In₂Sc₂As₃F₃ (C2); DFT-HSE06; calculated smallest direct gap 0.952 eV; median energy of the optical transitions 3.518 eV
Ni-Ag compound Ni₃Ag₅ (Cmmm), magnetic moments reversed on every other (100) plane; DFT-PBEsol; density 10.42 g/cm³; mean distance to the nearest neighbour 2.665 Å
LaCoC₂ (lanthanum cobalt carbide) (P4/nmm), with the lattice vectors of ScCoC₂; DFT-r2SCAN; reflectance at 589 nm 57.06 %; refractive index at 589 nm 2.845; extinction coefficient at 589 nm 3.423; refractive index at 193 nm 2.228; extinction coefficient at 193 nm 1.838
Fe₅Ge₂ (iron germanide) (C2/m), ferromagnetic; DFT-PBEsol; density of states within about 0.2 eV of the Fermi level 0.849 states/eV per atom; spin polarisation near the Fermi level -34.02 %; largest spin moment on one atom 2.191 μB
C₄H₃N₃ (Pc), at 3 gigapascals; rVV10; lowest optical phonon at the zone centre (negative if imaginary) 78.58 cm⁻¹
BiSb₃As₄S₄ (Cm); vdW-DF2; volume 29.2 Å³/atom
PtV2SnS8 (P2/m); HSE06+D3(BJ); density of states within about 0.4 eV of the Fermi level 0.104 states/eV per atom; spin polarisation near the Fermi level 43.02 %; largest spin moment on one atom 1.192 μB
NiRu₂GeSi₂ (P4/mmm); DFT-r2SCAN; elastic constant C33 407.3 GPa; elastic constant C44 74.99 GPa; Poisson's ratio (Hill average) 0.343; longitudinal speed of sound in a polycrystal 6.318 km/s; transverse speed of sound in a polycrystal 3.087 km/s; elastic Debye temperature 446.7 K
oxygen (O) (Cmcm); HLE17; calculated smallest direct gap 1.471 eV
Ta-Mo-Os compound Ta₂MoOs (Fm-3m); BEEF-vdW; calculated band gap 0.00 eV
Ti₅VC₂ (titanium vanadium carbide) (Pm); DFT-PBEsol; calculated band gap 0.00 eV
Ti-Cu-W-Ru compound Ti₂Cu₂WRu₃ (P4mm); rev-vdW-DF2 (remark: doubtful: it includes the strain energy of another functional's geometry); formation energy -0.08 eV/atom
CdGePAs (Pc); DFT-r2SCAN; volume 23.8 Å³/atom
NaCdI₃ (sodium cadmium iodide) (R-3), ε_biax = -2% in the (0001) plane; RS-DDH; calculated smallest direct gap 3.885 eV
CsCd4Bi3 (P4/mmm); DFT-r2SCAN; density of states within about 0.2 eV of the Fermi level 0.107 states/eV per atom
Ti-Ta-Co-Ni compound TiTaCo₃Ni (R3m); DFT-PBEsol; magnetic moment 0.09 μB/atom
Ta₆NiAs₂ (tantalum nickel arsenide) (P-62m); DFT-PBEsol; density 14.80 g/cm³; mean distance to the nearest neighbour 2.590 Å; lattice constant a 6.949 Å; lattice constant c 3.473 Å; mean distance from the Ta site to its first shell of neighbours 2.867 Å
RhPdNi₂Ge₂ (rhodium palladium nickel germanide) (P4mm), under uniaxial strain of +1.5% in the [100] direction; MACE-MPA-0 (machine-learned potential); energy relative to the unstrained cell 0.579 meV/atom; uniaxial stress, positive in tension 0.932 GPa
fcc aluminum; DFT (LDA); bulk modulus 84 GPa [observed: bulk modulus 70 GPa]
BaPbAu₂As₂ (barium lead gold arsenide) (P-3m1); PET-OMat-S (machine-learned potential); shear modulus (Hill average) 25.70 GPa; Young's modulus (Hill average) 66.90 GPa; elastic constant C11 111.1 GPa; elastic constant C12 56.93 GPa; elastic constant C13 33.63 GPa; elastic constant C33 64.82 GPa
C22H14N2O2S (C2/c), -0.8% biaxial strain in the (100) plane; r2SCAN+D3(BJ); lattice constant a 19.14 Å; lattice constant b 10.82 Å; lattice constant c 8.346 Å; density 1.478 g/cm³; mean distance to the nearest neighbour 1.175 Å; shortest distance from O to its first shell of neighbours 1.434 Å [observed: C22H14N2O2S (C2/c): a = 19.249, b = 11.102, c = 8.547 Å (single crystal, 293.1 K, single-crystal X-ray diffraction, on the paper's own axes)]
Sc₂ZnSb₄ (scandium zinc antimonide) (P-4m2), (001) in-plane biaxial strain of +1.6%, no out-of-plane cell relaxation; DFT-r2SCAN (remark: doubtful: the k-mesh, or the interpolation on it, may be too coarse); density of states within about 0.2 eV of the Fermi level 0.332 states/eV per atom
C5H10N2Te2 (C2/c), at 6 GPa; r2SCAN+rVV10; volume 8.5 Å³/atom
Mo₃TiSSe₇ (Cm); r2SCAN+D3(BJ); density of states within about 0.4 eV of the Fermi level 0.319 states/eV per atom
VTaSiC3 (P3m1); PBEsol+DMFT; largest lasting moment of a d shell in the paramagnet 0.172 μB; largest instantaneous moment of a d shell 1.702 μB; mass enhancement of the quasiparticles 1.112
double perovskite MoMnBa₂O₆; PET-OMat-S (machine-learned potential); volume 14.2 Å³/atom [observed: volume 13.69 Å³/atom (diffraction)]
Ni-Ir-Cu compound NiIrCu₆ (P4/mmm); SOGGA; density of states within about 0.2 eV of the Fermi level 0.742 states/eV per atom
Sc₆As₃Sb₂Bi (C2/m); DFT-r2SCAN; density of states within about 0.4 eV of the Fermi level 0.174 states/eV per atom
Cr₂Cu₂Sr₂TeS₅ (Pm); DFT-r2SCAN (remark: doubtful); electron effective mass 0.81 m_e
In7N2PAs4 (Imm2), at 3 GPa; DFT-r2SCAN; volume 22.9 Å³/atom
Rb2CsNbO4 (I-42m); M06-SX; calculated band gap 5.03 eV
Cd₃MgSe₃Te (Amm2); BLYP; electron effective mass 0.08 m_e